Computed values

Calculations on MgHgS2 [I-42d] with PET-OMat-S (machine-learned potential) yield a bulk modulus of 52 GPa.

With SevenNet-0 (machine-learned potential), we obtain for Ce$_2$AuZnSi$_2$ [P$\bar{6}$m2, no. 187] a bulk modulus of 81 GPa.

With PET-MAD-S 1.6 (machine-learned potential), we obtain for Cu$_2$CdTiS$_4$ [I$\bar{4}$2m, no. 121] a bulk modulus of 79 GPa.

Calculations on TaRbOI4 [C2] with HSE06+D3(BJ) yield a bulk modulus of 19 GPa.

With PBEsol, we obtain for Hf$_4$InPtN$_2$ [P$\bar{6}$m2, no. 187] a bulk modulus of 179 GPa.

Calculations on Hg$_4$O$_2$TeS [Cm, no. 8] with MACE-MPA-0 (machine-learned potential) yield a bulk modulus of 54 GPa.

With r2SCAN, we obtain for rock-salt yttrium arsenide [Fm$\bar{3}$m, no. 225] a bulk modulus of 82 GPa.

Calculations on vacancy-ordered double perovskite Cs$_2$RuBr$_6$ with PBEsol yield a bulk modulus of 12 GPa.

Calculations on Hf$_4$AlC$_2$Se [P$\bar{6}$m2, no. 187] with PBEsol yield a bulk modulus of 155 GPa.

Calculations on Sr$_2$NiCu [R3m, no. 160] with MACE-MPA-0 (machine-learned potential) yield a bulk modulus of 26 GPa.

Calculations on NaBTiO$_4$ [I$\bar{4}$, no. 82] with HISS yield a bulk modulus of 67 GPa.

With PBEsol, we obtain for HgZn4SeTe4 [R3m] a bulk modulus of 50 GPa.

With PBEsol, we obtain for MgCd2SSe2 [Cmc21] a bulk modulus of 53 GPa.

With MACE-MPA-0 (machine-learned potential), we obtain for BaSi$_4$O$_9$ [C2, no. 5] a bulk modulus of 142 GPa.

Calculations on MnPd5 [P-62m] with SevenNet-0 (machine-learned potential) (remark: not the ground state) yield a bulk modulus of 143 GPa.

With PET-OMAD-S (machine-learned potential), we obtain for Nb$_4$VZn [Amm2, no. 38] a bulk modulus of 151 GPa.

Calculations on ordered Sc$_{0.4}$In$_{0.4}$Al$_{0.2}$N [R3m, no. 160] with PBEsol yield a bulk modulus of 205 GPa.

With SevenNet-l3i5 (machine-learned potential), we obtain for VSiW [I4mm, no. 107] a bulk modulus of 230 GPa.

With PBEsol, we obtain for RbIrSe$_2$ [R3m, no. 160] a bulk modulus of 63 GPa.

Calculations on Fr2TlInI6 [Fm-3m] with PBEsol yield a bulk modulus of 15 GPa.

With PBEsol, we obtain for CaMn$_2$Sb$_2$ [P2$_1$/m, no. 11] a bulk modulus of 56 GPa. Measurements on CaMn2Sb2 (P-3m1) find a bulk modulus of 42 GPa (single crystal, single-crystal XRD in a diamond anvil cell below 5.4 GPa).

Calculations on K$_2$Na$_2$Cd$_4$BiAs$_3$ [I4mm, no. 107] with PET-OMat-S (machine-learned potential) yield a bulk modulus of 22 GPa.

With PBEsol, we obtain for AlMo$_4$ [I4/m, no. 87] a bulk modulus of 237 GPa.

With PBEsol, we obtain for Ba$_2$TlVO$_6$ [I4/m, no. 87] a bulk modulus of 142 GPa.

With PBEsol, we obtain for NaKSeO$_4$ [I$\bar{4}$, no. 82] a bulk modulus of 24 GPa.

With r2SCAN, we obtain for post-perovskite calcium stannate a bulk modulus of 150 GPa. Experiment gives CaSnO3 (Pnma) a bulk modulus of 166 GPa (powder, ultrasonic interferometry).

Calculations on CrCu$_4$In [F$\bar{4}$3m, no. 216] with PET-OMat-S (machine-learned potential) yield a bulk modulus of 105 GPa.

With PET-OMAD-S (machine-learned potential), we obtain for ordered Al$_{0.25}$In$_{0.75}$Te [Pm$\bar{3}$m, no. 221] a bulk modulus of 47 GPa.

With PET-OMAD-S (machine-learned potential), we obtain for RuIr$_2$ [P$\bar{3}$m1, no. 164] a bulk modulus of 361 GPa.

Calculations on Bi2InTeSe3Cl [Cm] with PBEsol yield a bulk modulus of 26 GPa.

With MACE-MPA-0 (machine-learned potential), we obtain for SrGaScS$_4$ [P4/nbm, no. 125] a bulk modulus of 26 GPa.

With MACE-MPA-0 (machine-learned potential), we obtain for AgAlSiSe$_4$ [I$\bar{4}$, no. 82] a bulk modulus of 32 GPa.